{"formula": "B2 TiZn", "xc": "r2SCAN", "theoretical band gap [eV]": 0.0}
{"formula": "TaAlN2", "sg": "P-6", "xc": "PBE", "theoretical density [g/cm³]": 9.033, "mean nearest-neighbour (NN) spacing [Å]": 2.034, "lattice parameter a [Å]": 5.135, "cell parameter along the c axis [Å]": 5.698, "average first-shell bond length around the Al site [Å]": 2.087}
{"formula": "CdAs2", "sg": "I4122", "xc": "PW91", "theoretical band gap [eV]": 0.2, "experiment": "band gap 1.0 eV (approximate value, crystalline)"}
{"formula": "ordered GaP₀.₈₇₅As₀.₁₂₅", "sg": "Cm, monoclinic", "case": "in the unit cell of In₈P₇As", "xc": "PBE", "theoretical band gap [eV]": 0.0}
{"formula": "ordered In₀.₈Ga₀.₂P", "sg": "Cm, monoclinic", "xc": "LDA", "lattice parameter a [Å]": 13.47, "unit-cell parameter b [Å]": 4.058, "cell parameter along the c axis [Å]": 9.955, "theoretical density [g/cm³]": 4.793, "mean nearest-neighbour (NN) spacing [Å]": 2.451, "∠(a, c) of the conventional cell [deg]": 119.4}
{"formula": "ordered Cd₀.₅Zn₀.₅Cl₂", "sg": "C2/m, monoclinic", "xc": "r2SCAN+D3(BJ)", "min. optical phonon freq. at Γ (imag. as negative) [cm⁻¹]": 60.16}
{"formula": "rock-salt vanadium mononitride", "sg": "Fm3̄m, cubic", "xc": "PBEsol", "average DOS within approximately ±0.2 eV of the Fermi level [states/eV per atom]": 0.824, "average band velocity magnitude at EF [10⁵ m/s]": 4.503, "arithmetic mean of the Voigt and Reuss shear moduli [GPa]": 172.8, "Young's modulus E in the Hill approximation [GPa]": 444.1, "elastic constant C12 [GPa]": 170.5, "elastic constant C44 [GPa]": 130.2, "experiment": "shear modulus 159 GPa (isotropic average), Young's modulus 357 GPa (NaCl type); VN (Fm-3m): C12 135 GPa (film, line-focus acoustic microscopy); VN (cubic, Fm-3m): C44 132 GPa (epitaxial single-crystal film on MgO(001), 2.6 um thick, SAW velocity directional variation)"}
{"formula": "Sc₃In₂GaN₆", "sg": "C2/m, monoclinic", "xc": "PET-OMAD-S (machine-learned potential)", "min. optical phonon freq. at Γ (imag. as negative) [cm⁻¹]": 57.41}
{"formula": "SnWO₅", "sg": "Pmm2, orthorhombic", "case": "P = 12 GPa", "xc": "PBEsol", "atomic volume [Å³/atom]": 13}
{"formula": "titanium orthosilicate", "sg": "P2, monoclinic", "case": "-3% isotropic strain within the (100) plane", "xc": "LDA", "theoretical direct band gap [eV]": 4.046}
{"formula": "PbZnSnSe₄", "sg": "I4̄, tetragonal", "case": "under uniaxial strain of -1% in the [001] direction", "xc": "HSE06@PBE", "theoretical band gap [eV]": 1.1}
{"formula": "cadmium(II) iodide", "sg": "P4₂/nmc, tetragonal", "case": "in the unit cell of HgI₂", "xc": "rVV10", "hole effective mass (harmonic mean over directions) [m₀]": 0.596, "arithmetic mean of the Voigt and Reuss shear moduli [GPa]": 6.08, "Young's modulus E in the Hill approximation [GPa]": 16.27, "elastic constant C11 [GPa]": 31.33, "elastic constant C12 [GPa]": 6.98, "experiment": "unstrained CdI2 (CdI2 type, P-3m1): shear modulus 8.51 GPa (298 K, Hill average of single-crystal elastic constants, Brillouin scattering)"}
{"formula": "SnWTe₈", "sg": "P422, tetragonal", "xc": "PBE", "atomic volume [Å³/atom]": 35}
{"formula": "tetragonal cuprous sulfide", "case": "ε = +1% along [110], all other strain components zero", "xc": "r2SCAN+D3(BJ)-ATM", "E_strain [meV per atom]": 0.671, "longitudinal stress in uniaxial tension (+) or compression (−) [GPa]": 1.493}
{"formula": "demicheleite-(Br) (bismuth sulfide bromide)", "sg": "Pnma, orthorhombic", "case": "under uniaxial strain of +2.25% in the [010] direction", "xc": "r2SCAN+D3(BJ)", "hole effective mass (harmonic mean over directions) [m₀]": 0.818, "E_strain [meV per atom]": 2.138, "longitudinal stress in uniaxial tension (+) or compression (−) [GPa]": 1.111}
{"formula": "Mg₂GeTiO₆", "sg": "P4/mmm, tetragonal", "xc": "MACE-MPA-0 (machine-learned potential)", "formation energy [eV atom⁻¹]": -2.2}
{"formula": "FeCrSiGe", "sg": "P2₁, monoclinic", "xc": "r2SCAN", "average DOS within approximately ±0.2 eV of the Fermi level [states/eV per atom]": 0.646, "spin polarization near the Fermi level [%]": 29.66, "maximum local spin moment [Bohr magnetons]": 1.880}
{"formula": "FeB₂N₃", "sg": "R32, rhombohedral", "case": "ferromagnetic configuration", "xc": "LDA", "net magnetic moment μ [μB per atom]": 0.1}
{"formula": "gray selenium (Se)", "case": "P = 3 GPa", "xc": "RPBE+D3", "theoretical direct band gap [eV]": 0.406, "experiment": "Se (P3221) at ambient pressure: smallest direct gap 1.95 eV (at an unstated temperature)"}
{"formula": "4H-gallium(III) nitride", "sg": "P6₃mc, hexagonal", "case": "relaxed from P63mc", "xc": "HSE06@PBE", "theoretical direct band gap [eV]": 2.352, "experiment": "GaN (2H, P63mc): band gap 3.39 eV (300 K)"}
{"formula": "Bi₂TaNbO₈", "sg": "Pm, monoclinic", "case": "under uniaxial strain of +1.5% in the [100] direction", "xc": "PBE0@PBE", "theoretical band gap [eV]": 4.2}
{"formula": "LaAsP₂", "sg": "C2/m, monoclinic", "case": "+1.5% isotropic strain within the (010) plane", "xc": "PBEsol", "average DOS within approximately ±0.2 eV of the Fermi level [states/eV per atom]": 0.407, "E_strain [meV per atom]": 4.124, "average in-plane stress (tensile positive) [GPa]": 2.183}
{"formula": "RuZrN₂", "sg": "P6̄m2, hexagonal", "xc": "PW91", "atomic volume [Å³/atom]": 11}
{"formula": "ordered GeS₀.₅Te₀.₅", "sg": "Cm, monoclinic", "case": "under uniaxial strain of -4.5% in the [010] direction", "xc": "PBEsol", "lattice parameter a [Å]": 7.202, "unit-cell parameter b [Å]": 3.802, "cell parameter along the c axis [Å]": 6.882, "theoretical density [g/cm³]": 5.636, "mean nearest-neighbour (NN) spacing [Å]": 2.587, "d_min(Ge–first shell) [Å]": 2.516}